Within GGA-PBEsol, Y2O2Se (P-3m1) (+2% [0001] uniaxial strain, lateral dimensions fixed) is found to have a hole mass (harmonic mean over directions) of 0.593 m_e, an energy relative to the unstrained cell of 4.199 meV/atom and a uniaxial stress, positive in tension of 3.943 GPa.
In5AlP3As3 (P3m1) was studied in GGA-PBEsol, where its bulk modulus equals 64 GPa.
Ac2ZnHg (Fm-3m) was studied in PET-OMat-S (machine-learned potential), where its energy of formation equals -0.4 eV/atom.
Within GGA-PBE, Na4B2O5 (C2/c) (under biaxial strain of +2% in the (100) plane) is found to have a volume of 12 Å³/atom. Experimentally, unstrained Na4B2O5 (C2/c) has a volume of 11.42 Å³/atom (diffraction).